Computed values

Task: estimate the GW (G0W0 from LDA) result for ordered Sc0.5In0.5N (space group P4/mmm, No. 123) (at 12 GPa).
Answer: calculated min. direct gap 2.239 eV

Task: estimate the HSE06 result for zinc blende GaAs (space group F-43m, No. 216) (at 6 GPa).
Answer: calculated min. direct gap 2.057 eV
Experiment gives GaAs (cubic, F-43m) at ambient pressure a band gap of 1.42 eV (direct).

Task: estimate the HSE06@PBE result for HfSiC2 (space group P3m1, No. 156) (-0.8% biaxial strain in the (0001) plane).
Answer: calculated min. direct gap 1.917 eV

Task: estimate the HSE06 result for InSc2N3 (space group P-3m1, No. 164).
Answer: calculated min. direct gap 3.380 eV

Task: estimate the HSE06 result for CuAu-ordered Ga0.5Al0.5As (+1.2% biaxial strain in the (110) plane).
Answer: calculated min. direct gap 1.745 eV

Q: What does PBE give for ZnSiN2 (space group R3m)?
A: The calculated min. direct gap is 0.751 eV.

Task: estimate the HSE06@PBE result for wurtzite SiC (+4.5% biaxial strain in the (10-10) plane, other dimensions held).
Answer: calculated min. direct gap 4.837 eV
As measured, unstrained SiC (cubic, F-43m) has a smallest direct gap of 6.0 eV (300 K).

Task: estimate the PBEsol result for wurtzite ZnS (space group P63mc) (-0.8% biaxial strain in the (0001) plane).
Answer: calculated min. direct gap 2.160 eV
In the lab, unstrained ZnS (2H, P63mc) shows a band gap of 3.91 eV (2 K, gap at Gamma).

Task: estimate the HSE06 result for CdPb2S3 (space group P-3m1, No. 164).
Answer: calculated min. direct gap 1.255 eV

Q: What does HSE06 give for GaBAs2 (space group P-4m2, No. 115) (+2.4% biaxial strain in the (001) plane)?
A: The calculated min. direct gap is 1.367 eV.

Task: estimate the GW (G0W0 from PBE) result for B2PSb (space group R3m, No. 160) (+3% biaxial strain in the (0001) plane).
Answer: calculated min. direct gap 1.714 eV

Task: estimate the HSE03 result for rutile GeO2 (space group P42/mnm, No. 136) (+3% biaxial strain in the (001) plane, other dimensions held).
Answer: calculated min. direct gap 2.714 eV
Experiment gives unstrained GeO2 (rutile, P42/mnm) a band gap of 4.68 eV.

Q: What does PBEsol give for TlNaO2 (space group R-3m, No. 166) (-2% biaxial strain in the (0001) plane)?
A: The calculated min. direct gap is 0.782 eV.

Q: What does PBEsol give for Mg3Sb2 (space group P-3m1) (at 1 GPa) (remark: doubtful: the gap is so narrow that the bands may be crossed or inverted)?
A: The calculated min. direct gap is 1.159 eV.

Q: What does HSE06@PBE give for perovskite TaKO3?
A: The calculated min. direct gap is 4.534 eV.
Experimentally, it has a smallest direct gap of 4.15 eV (295 K, spectroscopic ellipsometry).

Q: What does GFN1-xTB (tight binding) give for wurtzite BP (space group P63mc, No. 186) (+1% uniaxial strain along [0001])?
A: The calculated min. direct gap is 2.600 eV.
Experimentally, BP (F-43m) has a smallest direct gap of 4.25 eV (film, photo- and electroreflectance).

Task: estimate the HSE06@PBE result for GaAlN2 (space group P-4m2).
Answer: calculated min. direct gap 4.082 eV

Task: estimate the LDA result for antifluorite Rb2S (at 2 GPa).
Answer: calculated min. direct gap 2.731 eV

Task: estimate the PW91 result for tetragonal PtS (at 4 GPa).
Answer: calculated min. direct gap 0.211 eV
As measured, PtS (tetragonal, B17, P42/mmc) at ambient pressure has an optical gap of 0.8 eV (polycrystal).

Q: What does HSE06+D3(BJ) give for cassiterite (SnO2) (-2% biaxial strain in the (001) plane)?
A: The calculated min. direct gap is 2.969 eV.
When unstrained SnO2 (rutile, P42/mnm) is measured, the band gap is 3.54 eV (298 K, direct).

Task: estimate the HSE06@PBE result for zinc blende ZnO (-3% biaxial strain in the (111) plane, other dimensions held).
Answer: calculated min. direct gap 2.583 eV
Measurements on unstrained ZnO (zinc blende, F-43m) find a band gap of 3.27 eV.

Task: estimate the GW (G0W0 from LDA) result for GaInScN3 (space group P3m1, No. 156) (+2.25% biaxial strain in the (0001) plane).
Answer: calculated min. direct gap 2.421 eV

Q: What does LDA (VWN) give for ZrSiC2 (space group P3m1, No. 156)?
A: The calculated min. direct gap is 0.829 eV.

Task: estimate the HSE06 result for CdP2O6 (space group P-31m) (on the lattice of CdAs2O6).
Answer: calculated min. direct gap 4.555 eV

Q: What does HSE03 give for T2-Al2MgC2?
A: The calculated min. direct gap is 3.759 eV.

Q: What does r2SCAN+D3(BJ) give for InNaSe2 (space group R-3m, No. 166) (-1.2% biaxial strain in the (0001) plane)?
A: The calculated min. direct gap is 1.773 eV.

Q: What does r2SCAN give for NaSrSb (space group P-62m)?
A: The calculated min. direct gap is 1.415 eV.

Q: What does HSE06@PBE give for rock-salt NaBr (space group Fm-3m) (+2% uniaxial strain along [001])?
A: The calculated min. direct gap is 5.255 eV.
Experiment gives unstrained NaBr (Fm-3m) a band gap of 7.1 eV.

Q: What does HSE06 give for ScAlN2 (space group P3m1) (-1.5% biaxial strain in the (0001) plane)?
A: The calculated min. direct gap is 4.459 eV.

Q: What does GW (G0W0 from PBE) give for Al2GaScN4 (space group I-4, No. 82)?
A: The calculated min. direct gap is 4.485 eV.

Q: What does PBE0 give for wurtzite HgS?
A: The calculated min. direct gap is 0.820 eV.
In experiments on HgS (red HgS, P3121), the band gap is 2.1 eV.

Task: estimate the WC result for tetragonal BaO2 (space group I4/mmm) (at 10 GPa).
Answer: calculated min. direct gap 2.074 eV